| compound | space group | case | method | V/N [Å³/atom] | lab value |
|---|---|---|---|---|---|
| SrMg3PbN4 | Cm, #8 | -3% uniaxial strain along [001] | r²SCAN | 14 | - |
| Dy2RePt3Si4 | P-4m2, #115 | - | r²SCAN | 17 | - |
| scheelite-type LuVO4 | I41/a | -2.4% biaxial strain in the (110) plane | r²SCAN | 11 | unstrained LuVO4 (I41/amd): volume 12.80 Å³/atom (298 K, diffraction) |
| Sc2Co3Ir3B4 | P6/mmm, #191 | - | GGA-PBEsol | 12 | - |
| La3Au2Sn4 | C2/m, #12 | - | optB88-vdW | 29 | - |
| CaSn2Bi2 | P63/mmc | - | MACE-MPA-0 (machine-learned potential) | 38 | - |
| C2H6N10O2 | P-1, #2 | - | r2SCAN+D4 | 9 | volume 8.77 Å³/atom (298 K, diffraction) |
| Hf4FeZn3 | P4/mmm, #123 | no spin | HSE12s | 17 | - |
| Sb2STe2 | Cm | at 1.5 GPa | rev-vdW-DF2 | 28 | - |
| LiZnCdGaSe4 | I-4, #82 | +2.25% biaxial strain in the (110) plane | r²SCAN | 25 | - |
| Ca7Sb3O2 | I4/mmm, #139 | - | GGA-PBEsol | 24 | - |
| Sn3Pb3STe5 | Cm | -1.6% biaxial strain in the (001) plane | PET-MAD-S 1.6 (machine-learned potential) | 32 | - |
| Li2Ta2SeTe3 | P3m1, #156 | - | GGA-PBEsol | 21 | - |
| In4GaP4Bi | R3m, #160 | - | PET-MAD-S 1.6 (machine-learned potential) | 27 | - |
| NiAgCu6 | Pmm2, #25 | -1% biaxial strain in the (010) plane | GGA-PBEsol | 12 | - |
| Li2PdAl | F-43m, #216 | - | OFR2 | 14 | volume 13.72 Å³/atom (diffraction) |